* trigonal Mn-Fe compound MnFe₂ in P-3m1, trigonal, +1.5% biaxial strain in the (10-10) plane: DFT-PBE average volume per atom 11.5 Å3/atom
* B2PN in P-4m2, -2.4% biaxial strain in the (001) plane: DFT-PBE average volume per atom 8.5 Å3/atom
* beta-LiAl in Fd-3m: PBE+D3(BJ) average volume per atom 15.2 Å3/atom
* InGa3N4 in P3m1: GFN1-xTB (tight binding) average volume per atom 13.9 Å3/atom
* SnSi3CGe3 in Cm: PET-OMat-S (machine-learned potential) average volume per atom 20.2 Å3/atom
* tetragonal gallium antimonide GaSb in P4/mmm, tetragonal, at 1.5 GPa: DFT-PBE average volume per atom 24.1 Å3/atom
* orthorhombic Pb₃GeSn₂ in Imm2, orthorhombic: DFT-PBEsol average volume per atom 35.5 Å3/atom
* cubic lanthanum platinum antimonide LaPtSb in F-43m, cubic: DFT-PBEsol average volume per atom 25.8 Å3/atom
* tetragonal molybdenum arsenide MoAs in I4₁md, tetragonal, -0.5% biaxial strain in the (001) plane: PET-OMAD-S (machine-learned potential) average volume per atom 15.8 Å3/atom
* fluorite ZrO₂: DFT (LDA) average volume per atom 10.6 Å3/atom [experiment: volume 10.99 Å³/atom (diffraction)]
* Pb2HgSeTe2 in P3m1: SevenNet-0 (machine-learned potential) average volume per atom 41.4 Å3/atom
* La4BiSb3 in Pm-3m, -0.75% uniaxial strain along [001]: SevenNet-0 (machine-learned potential) average volume per atom 35.4 Å3/atom